Simulation summary

Na2CuF4 (space group P21/c); DFT-HSE06; magnetic moment 0.14 μB per atom
In2Ga2As3Sb (space group R3m), (11-20) surface, thickness t = 6.4 Å; DFT-PBEsol; surface energy 0.58 J/m²
HfZrSiGeO8 (space group I-4); DFT-PBEsol; electron effective mass 1.67 electron masses
LiSnNO (space group Pca21); MACE-MPA-0 (machine-learned potential); formation energy -0.98 eV per atom
GeSiN2O (space group P21), Si-site B (B_Si), dopant: B, 16.7%; DFT-PBEsol; lattice constant a 5.325 Å; lattice constant b 4.946 Å; lattice constant c 5.351 Å; mean distance from the doped site to its 4 nearest neighbours 1.550 Å; change in volume per atom -2.541 %
AlB2N3 (space group Cm), neutral Al-on-B antisite, 36-atom cell, from the pure elements; PET-OMat-S (machine-learned potential) (remark: doubtful: it includes the strain energy of another functional's geometry); formation energy 1.33 eV
In2AlAs3 (space group Cm), Al-site Hg (Hg_Al), on 1 of 5 sublattice sites; TPSS (remark: doubtful: it includes the strain energy of another functional's geometry); substitution energy 1.85 eV
Li4Sc2BiSbS8 (space group P-1); DFT-PBEsol; hole mass (harmonic mean over directions) 0.482 m_e; energy of mixing from Li2ScBiS4 and Li2ScSbS4 in the C2/m structure 0.660 meV/atom
titanium, (10-10) thin film, ≈14 Å thick, Ti → Ta substitution at the outermost Ti sites; DFT-PBE; work function 3.88 eV
Nb3Au2 (space group I4/mmm), (001) surface, thickness t = 7.6 Å; DFT (LDA) (remark: doubtful: the k-mesh, or the interpolation on it, may be too coarse); density of states within about 0.2 eV of the Fermi level 1.002 states/eV per atom
δ-GaSe (space group P63mc), sheet, 3 layers; PBE+D3(BJ); ionization energy 5.30 eV; vs measured: GaSe (P-6m2): ionisation energy = 5.4 eV (ultraviolet photoemission in ultrahigh vacuum)
InAlO3 (space group R3c); HSE06@PBE; calculated band gap 4.03 eV
barium zirconate (space group I4/mcm), neutral H interstitial (H_i), 30-atom supercell, referenced to the pure elements; optB88-vdW (remark: doubtful: it includes the strain energy of another functional's geometry); formation energy 2.29 eV
TiSn3S4Te4 (space group R3m); DFT-r2SCAN; density of states within about 0.4 eV of the Fermi level 0.357 states/eV per atom
wurtzite BeO (space group P63mc), (10-10) surface, 7.0 Å film; DFT-PBE; ionization energy 7.03 eV
pyrite-type zinc diselenide (space group Pa-3), (110) surface, thickness t = 4.5 Å; WC; calculated band gap 0.99 eV
CdTa2O6 (space group C2/m); optB88-vdW; volume 13.5 Å³ per atom
Sc4AlN5 (space group Immm), (010) surface, thickness t = 4.4 Å; DFT-PBEsol; ionization energy 3.58 eV
LiFe2ZnAs2 (space group Pmma), (110) surface, thickness t = 5.8 Å; vdW-DF (remark: doubtful: it includes the strain energy of another functional's geometry); surface energy 1.12 J/m²
lanthanum copper oxyselenide (space group P4/nmm), (100) surface, thickness t = 6.0 Å; LAK; ionization energy 3.31 eV
PdNiGe (space group P4/nmm), neutral Pd-on-Ge antisite, 24-atom cell; DFT-PBEsol; mean outward shift of the defect site's first shell of neighbours 0.090 Å; largest shift of a host atom 0.265 Å
ilmenite magnesium titanate, (0001) surface, thickness t = 9.2 Å; SevenNet-l3i5 (machine-learned potential); surface energy 0.99 J/m²
FeRu (space group Fd-3m), (001) surface, 7.3 Å film; optB88-vdW (remark: not the ground state); magnetic moment 1.09 μB per atom
molybdenum mononitride (space group P63/mmc); DFT-PBEsol; density of states within about 0.2 eV of the Fermi level 0.376 states/eV per atom